hexagonal BaAl2O4 in P63 | hybrid DFT (HSE06) | calculated minimum direct energy gap: 5.85 eV | calculated band gap including spin-orbit coupling: 5.80 eV [experiment: optical gap = 6.5 eV (roughly, at 10 K, by ultraviolet excitation spectroscopy, on a powder)]
orthorhombic CeGdS3 in Pnma, no. 62 | DFT (r2SCAN) | n(S 3p) per atom summed over filled states: 4.6 | VBM-referenced center of mass of the occupied S 3p partial DOS: -3.06 eV
tetragonal Ta2Mo in P4/mmm, no. 123 | DFT (r2SCAN) | CIELAB lightness L*: 77 | CIELAB red-green coordinate a*: 4 | CIE b*: 2 | CIELAB chroma C*: 4
monoclinic Ta2Fe3Pt4 in C2/m, no. 12 | DFT (r2SCAN) | Ta magnetic moment: -0.30 Bohr magnetons
tetragonal Rb2SrI2Cl2 in I4/mmm, no. 139 | r²SCAN shifted to the HSE06 gap + SOC | n⊥c (λ = 589 nm): 1.72 | refractive index at 589 nm for light polarized along c: 1.75
tetragonal Hf5Ru4Ir in P4/mmm, no. 123, 193Ir Mössbauer spectroscopy | DFT (r2SCAN) | iridium isomer shift referenced to metallic iridium: 1.39 mm/s
tetragonal LaPdGe in I41md, no. 109 | DFT (r2SCAN) | B0: 94 GPa
hexagonal BeSe in P63/mmc, no. 194 | DFT (r2SCAN) | volume per atom: 14.8 Å³ per atom
La2Rh2CuGe3 in Amm2 | DFT (r2SCAN) | elastic stiffness C44: 64.9 GPa | elastic stiffness C55: 65.4 GPa | elastic stiffness C66: 79.2 GPa
tetragonal La2MnNi3As4 in P-4m2, no. 115 | DFT (r2SCAN) | calculated E_gap: 0.00 eV
Ca2BiInO6 in R-3 | DFT (r2SCAN) | calculated derivative of the smallest direct gap with respect to ln V: -5.32 eV | bulk modulus B: 118 GPa
monoclinic Na3PuBr7 in Cm, no. 8 | r²SCAN+rVV10 | electron density-of-states effective mass: 5.0 m₀ | effective density of states in the conduction band at 300 K: 2.8e+20 per cm³ | energy of the next same-spin conduction band above the lowest conduction band: 0.16 eV | energy of the opposite-spin conduction band minimum above the CBM: 1.23 eV | mh: 2.8 m₀ | density of states effective mass of holes: 4.6 m₀